Simulation summary

reidite-type HfSiO4 by PW91 => volume 10 Å³ per atom [observed: HfSiO4 (I41/amd): volume = 10.73 Å³/atom (diffraction)]
WTi2SiO8 (space group Pm) by PET-OMat-S (machine-learned potential) => volume 10 Å³ per atom
tetragonal Zn4ZrN2As2 (space group P4/mmm, tetragonal) by DFT-PBEsol => volume 15 Å³ per atom
orthorhombic InCrO3 (space group Pna2_1, orthorhombic), +0.8% (100) biaxial strain by DFT-PBE => volume 11 Å³ per atom
monoclinic ordered Sn0.5Ge0.5O2 (space group Cc, monoclinic) by DFT-PBE => volume 23 Å³ per atom
tetragonal LaNbO4, +1.5% (001) biaxial strain by PET-OMAD-S (machine-learned potential) => volume 14 Å³ per atom [observed: unstrained LaNbO4 (C2/c): volume = 13.85 Å³/atom (diffraction)]
hexagonal ordered Hf0.5Ti0.5N (space group P-6m2, hexagonal), -2% (11-20) biaxial strain by MACE-MPA-0 (machine-learned potential) => volume 10 Å³ per atom
trigonal MgCd2Zn3O6 (space group P3m1, trigonal), +1% (0001) biaxial strain by DFT (LDA) => volume 13 Å³ per atom
rhombohedral ordered In0.5Ga0.5P0.5As0.5 (space group R3m, rhombohedral) by AM05 => volume 25 Å³ per atom
TiSnS3Se (space group P3m1) by PBE+D3(BJ) => volume 21 Å³ per atom
Si2GeO6 (space group C222), +1.6% uniaxial strain along [100] by rigid-ion Morse (force field) => volume 15 Å³ per atom
orthorhombic CrTiZrN3 (space group Imm2, orthorhombic) by MACE-MPA-0 (machine-learned potential) => volume 10 Å³ per atom
orthorhombic Ag6SnSb (space group Pmm2, orthorhombic), +1% (001) biaxial strain by DFT-PBEsol => volume 19 Å³ per atom
hexagonal Al3Ta3N8 (space group P-6, hexagonal), at 15 GPa by PET-OMAD-S (machine-learned potential) => volume 13 Å³ per atom
2H-LiNbS2, uniaxial [11-20] strain of -2.4% by CHGNet 0.3.0 (machine-learned potential) => volume 16 Å³ per atom [observed: unstrained LiNbS2 (P63/mmc): volume = 15.49 Å³/atom (diffraction)]
shandite Ni3Pb2S2, -1.5% (0001) biaxial strain by DFT-PBE => volume 18 Å³ per atom [observed: unstrained Ni3Pb2S2 (R-3m): volume = 17.51 Å³/atom (diffraction)]
orthorhombic Mg3PAs (space group Pmm2, orthorhombic) by r2SCAN+D3(BJ) => volume 22 Å³ per atom
VFe2Al (space group Fm-3m), +1% biaxial strain in the (110) plane by SevenNet-l3i5 (machine-learned potential) => volume 12 Å³ per atom
rhombohedral ordered Zr0.75Ti0.25Zn2 (space group R3m, rhombohedral), uniaxial [0001] strain of +0.75% by CHGNet 0.3.0 (machine-learned potential) => volume 17 Å³ per atom
monoclinic ordered Mg0.5Hg0.5Se5 (space group C2/m, monoclinic) by PBE+D3(BJ) => volume 25 Å³ per atom
orthorhombic CuInSe2 (space group Pmn2_1, orthorhombic) by MACE-MPA-0 (machine-learned potential) => volume 26 Å³ per atom [observed: CuInSe2 (I-42d): volume = 24.26 Å³/atom (diffraction)]
ZrTa3Nb4N8 (space group P3m1) by DFT-r2SCAN => volume 11 Å³ per atom
L12 PtNi3 (space group Pm-3m, cubic) by DFT-PBE => volume 12 Å³ per atom
rock salt ZrN (space group Fm-3m, cubic), uniaxial [110] strain of -1% by PW91 => volume 12 Å³ per atom [observed: unstrained ZrN (Fm-3m): volume = 11.99 Å³/atom (diffraction)]